Simulation summary

Q: What does HSE06+D3 give for C52H32N6 (P-1) (at 1.5 GPa)?
A: The calculated band gap E$_{g}$ is 2.30 eV.

Q: What does BEEF-vdW give for Chevrel-phase Mo$_{3}$S$_{4}$?
A: The calculated band gap E$_{g}$ is 0.00 eV.
Experiment gives it a band gap of 0 eV (Mo6PbS8 type, a metal, no gap).

Q: What does vdW-DF2 give for HgIn4As4Se (R3m) (+1.5% shear strain between [0001] and [1-100])?
A: The calculated band gap E$_{g}$ is 0.00 eV.

Task: estimate the PBEsol result for rhombohedral BaBi$_{2}$Sc$_{2}$S$_{7}$ (R32, rhombohedral).
Answer: calculated band gap E$_{g}$ 2.43 eV

Q: What does HSE06 give for trigonal GaSiO$_{3}$ (P-31m, trigonal) (+0.75% shear strain between [1-100] and [0001])?
A: The calculated band gap E$_{g}$ is 5.41 eV.

Q: What does HSE06 give for hexagonal BN (P-6m2, hexagonal) (+2% uniaxial strain along [1-100])?
A: The calculated band gap E$_{g}$ is 5.56 eV.
When unstrained BN (P-6m2) is measured, the optical gap is 6.04 eV (deep-UV cryogenic micro-photoluminescence of the exciton).

Task: estimate the MN15 result for tetragonal AgNaIn$_{2}$Te$_{4}$ (I-42m, tetragonal).
Answer: calculated band gap E$_{g}$ 1.88 eV

Task: estimate the r2SCAN result for orthorhombic InNi$_{4}$ (Immm, orthorhombic) (no spin).
Answer: calculated band gap E$_{g}$ 0.00 eV

Task: estimate the HSE06 result for monoclinic CrTe$_{2}$ (C2/m, monoclinic) (spins parallel).
Answer: calculated band gap E$_{g}$ 0.00 eV

Task: estimate the HSE06@PBE result for AlGa3O6 (R3) (+3% biaxial strain in the (0001) plane).
Answer: calculated band gap E$_{g}$ 4.46 eV
Experiment gives Al0.5Ga1.5O3 (alloy, monoclinic beta, C2/m) a band gap of 5.15 eV (film, XPS energy loss onset).

Q: What does r2SCAN+D3(BJ) give for triclinic C$_{14}$H$_{16}$Cl$_{2}$N$_{2}$O$_{6}$ (P-1, triclinic) (+2.4% biaxial strain in the (100) plane, other dimensions held)?
A: The calculated band gap E$_{g}$ is 1.65 eV.

Q: What does HSE06 give for TiNb2WCo2 (I4mm) (-1.5% biaxial strain in the (001) plane)?
A: The calculated band gap E$_{g}$ is 0.00 eV.

Task: estimate the HSE06+D3(BJ) result for monoclinic C$_{5}$H$_{5}$BO$_{4}$ (P2$_{1}$/c, monoclinic) (+1.2% biaxial strain in the (001) plane).
Answer: calculated band gap E$_{g}$ 3.73 eV

Task: estimate the B1WC result for orthorhombic As$_{4}$N$_{6}$O (Pnnm, orthorhombic) (on the lattice of P4N6O).
Answer: calculated band gap E$_{g}$ 3.58 eV

Task: estimate the LDA result for orthorhombic SeO$_{3}$ (Cmcm, orthorhombic).
Answer: calculated band gap E$_{g}$ 2.21 eV

Q: What does PBEsol+U give for hexagonal TiO$_{2}$ (P6$_{3}$/mmc, hexagonal) (at 8 GPa)?
A: The calculated band gap E$_{g}$ is 4.00 eV.
Experimentally, TiO2 (anatase, I41/amd) at ambient pressure has a band gap of 3.28 eV (commercial powder, 9 m2/g).

Task: estimate the PBEsol result for tetragonal PbZnSe$_{2}$ (P4/mmm, tetragonal).
Answer: calculated band gap E$_{g}$ 0.00 eV

Task: estimate the PBEsol result for rhombohedral MgHf$_{2}$C (R3m, rhombohedral) (on the lattice of MgTi2C).
Answer: calculated band gap E$_{g}$ 0.00 eV

Q: What does GW (G0W0@HSE06) give for monoclinic Pt$_{2}$Ge$_{2}$TeSe (P2$_{1}$, monoclinic)?
A: The calculated band gap E$_{g}$ is 0.89 eV.

Task: estimate the DD-r2SCANH result for tetragonal Na$_{2}$H$_{4}$AlO$_{4}$Cl (P4/nmm, tetragonal).
Answer: calculated band gap E$_{g}$ 9.08 eV

Task: estimate the PBEsol result for RuCu3Al8 (C222) (+2.4% biaxial strain in the (010) plane).
Answer: calculated band gap E$_{g}$ 0.00 eV

Q: What does PBEsol give for hexagonal MnFe (P-6m2, hexagonal) (P-6m2 order with 56% unlike pairs)?
A: The calculated band gap E$_{g}$ is 0.00 eV.

Task: estimate the LDA result for orthorhombic CdSnO$_{2}$ (Pmm2, orthorhombic) (at 8 GPa).
Answer: calculated band gap E$_{g}$ 0.20 eV

Task: estimate the PBE0-1/3 result for monoclinic Mg$_{2}$Zn$_{5}$STe$_{6}$ (Cm, monoclinic) (on the lattice of Mg2Cd5STe6).
Answer: calculated band gap E$_{g}$ 2.79 eV

Q: What does r2SCAN+SOC give for trigonal CdLaAu$_{2}$Zn$_{2}$ (P-3m1, trigonal)?
A: The calculated band gap E$_{g}$ is 0.00 eV.

Q: What does HSE06 give for YAuOS (Cmme)?
A: The calculated band gap E$_{g}$ is 1.18 eV.

Q: What does HSE06+D3(BJ) give for orthorhombic TaSe$_{2}$ (Fmm2, orthorhombic) (-2% biaxial strain in the (010) plane)?
A: The calculated band gap E$_{g}$ is 0.00 eV.
In the lab, unstrained TaSe2 (2H, P63/mmc) shows a band gap of 0 eV (a metal, no gap).

Task: estimate the evGW0@r2SCAN result for rhombohedral SnSb$_{2}$Te$_{4}$ (R-3m, rhombohedral).
Answer: calculated band gap E$_{g}$ 0.40 eV

Q: What does DD-RSH-CAM give for trigonal ZnO (P3m1, trigonal)?
A: The calculated band gap E$_{g}$ is 3.25 eV.
When ZnO (P63mc) is measured, the band gap is 3.37 eV (powder, 10 K, photoluminescence).

Task: estimate the GW (G0W0@r2SCAN) result for monoclinic C$_{2}$H$_{10}$N$_{2}$OS$_{3}$W (P2$_{1}$/c, monoclinic).
Answer: calculated band gap E$_{g}$ 4.71 eV

Q: What does WC give for tetragonal MnFePtNi (P4mm, tetragonal) (remark: not the ground state)?
A: The calculated band gap E$_{g}$ is 0.00 eV.

Task: estimate the HSE06 result for BaSrScFeO6 (F-43m) (remark: not the ground state).
Answer: calculated band gap E$_{g}$ 1.92 eV